Computed values

Q: What does DFT-PBEsol give for the (110) surface of beta-TaNO [P21/c] (3.5 Å film)?
A: The calculated minimum vertical band gap is 1.788 eV.
As measured, bulk TaNO (P21/c) has a smallest direct gap of 2.67 eV (powder, optical).

Task: estimate the DFT-r2SCAN result for manganese at the cobalt position (site 1 of 3) in Co3NiCu4 [P3m1, no. 156] (16.7% Mn doping).
Answer: DOS within ~0.4 eV of EF 0.678 states/eV per atom, degree of spin polarisation around EF -55.15 %, M_tot per cell 14.13 Bohr magnetons and highest spin moment of any atom 3.437 Bohr magnetons

Task: estimate the DFT-r2SCAN result for a neutral titanium-site vacancy in TiMnRh2 [P4/mmm, no. 123] (supercell of 32 atoms).
Answer: DOS within ~0.4 eV of EF 0.380 states/eV per atom, degree of spin polarisation around EF 32.84 %, M_tot per cell 38.26 Bohr magnetons and highest spin moment of any atom 4.157 Bohr magnetons

Q: What does DFT-r2SCAN give for Ba3SrSb4O14 [Amm2, no. 38]?
A: The volumetric mass density is 6.202 g/cm3, the average nearest-neighbor distance ⟨dNN⟩ is 2.081 Å, the unit cell dimension a is 5.801 Å, the b is 4.038 Å, the unit cell dimension c is 27.67 Å and the mean separation ⟨d⟩ between strontium and its 6 closest neighbors is 2.548 Å.

Task: estimate the OFR2 result for a neutral platinum-site vacancy (next to 9 Pt and 3 Ru) in Ru3RhPt2 [P3m1, no. 156] (relative to the pure elements, supercell of 54 atoms) (remark: doubtful: it includes the strain energy of another functional's geometry).
Answer: ΔEf 1.10 eV

Q: What does OFR2 give for Au7Ag2(0001) surface [P-31m, no. 162] (film 14.2 angstroms in thickness) (remark: doubtful: it includes the strain energy of another functional's geometry)?
A: The surface formation energy is 0.86 J/m^2.

Q: What does MS0 give for lead at the magnesium position in BaMgAg [Pnma, no. 62] (1 of 8 replaced)?
A: The DOS within ~0.4 eV of EF is 0.608 states/eV per atom.

Q: What does optPBE-vdW give for ScRuNiSi2(100) surface [I-4m2, no. 119] (film 5.8 angstroms in thickness)?
A: The work function φ is 4.63 eV.